DFT results

With rev-vdW-DF2, we obtain for MoReS4 in P-6m2 a cell volume per atom of 18 Å3/atom.
With PET-OMat-S (machine-learned potential), we obtain for Al3GaGe4Se4 in R-3m (remark: doubtful: it includes the strain energy of another functional's geometry) a formation energy of -0.5 eV per atom.
Calculations on KBaP in F-43m (-2.4% biaxial strain in the (110) plane) with DD-r2SCANH yield a calculated Eg^dir of 2.284 eV.
With r2SCAN+rVV10, we obtain for Nb2S2SeTe in Pm a D_calc of 5.627 g cm⁻³, a mean NN distance of 2.539 Å, a length of lattice vector a of 5.997 Å, a b-axis lattice constant of 3.454 Å, a c of 6.821 Å and a conventional unit cell angle β of 107.5 °.
Calculations on ordered Ba0.25Ca0.75S in Cmmm (P-1 order) with r2SCAN meta-GGA yield a cell volume per atom of 26 Å3/atom.
Calculations on Sc2RhCu in Fm-3m with HSE06 hybrid DFT yield a formation energy of -0.7 eV per atom.
With MACE-MPA-0+D3(BJ) (machine-learned potential), we obtain for cubic double perovskite Ba2YNbO6 a cell volume per atom of 15 Å3/atom. Measurements on it find a volume of 14.99 Å³/atom (diffraction).
Calculations on Ta4Fe2NiPtSn4 in I-4 with DFT (PBEsol) yield an elastic modulus C13 of 117.3 GPa, an elastic modulus C33 of 303.2 GPa, an elastic modulus C44 of 78.76 GPa, a VRH Poisson's ratio of 0.300, a longitudinal wave velocity of the polycrystalline aggregate of 4.886 km s⁻¹ and a S-wave velocity of the polycrystalline material of 2.614 km s⁻¹.
Calculations on CsAs4N3O6 in P6/mmm (+3.6% shear strain between [1-100] and [11-20]) with mBJ yield an average electron effective mass of 0.54 m_e.
With DFT-LDA, we obtain for UPtGa5 in P4/mmm (remark: doubtful) a maximum local spin moment of 0.538 Bohr magnetons. When it is measured, the ordered moment is 0.24 μB (for U, neutron diffraction).
With DFT-LDA, we obtain for Rb2NaP in P63/mmc a lowest ω_opt(Γ) (< 0 if imaginary) of 53.45 cm^-1.
With SOGGA11, we obtain for ThBi in R-3m a lowest ω_opt(Γ) (< 0 if imaginary) of 42.39 cm^-1.
Calculations on Ba2Li6In in P-3m1 (+3% uniaxial strain along [0001]) with HISS yield a calculated bandgap energy of 0.0 eV.
Calculations on Ge3Sc2Se3Te3 in R3m (+3.6% biaxial strain in the (0001) plane) with r2SCAN+rVV10 yield a length of lattice vector a of 4.077 Å, a c of 63.19 Å, a D_calc of 5.081 g cm⁻³, a mean NN distance of 2.750 Å, a smallest first-neighbour distance of tellurium of 2.763 Å and a first-shell Te bond distance (max.) of 2.784 Å.
With PET-OMat-S (machine-learned potential), we obtain for hcp Fe (+2% uniaxial strain along [1-100]) a strain energy of 3.950 meV atom⁻¹ and a uniaxial tensile stress (negative in compression) of 6.216 GPa.
With DFT-LDA, we obtain for Sc2Co2Al in Immm a cell volume per atom of 15 Å3/atom.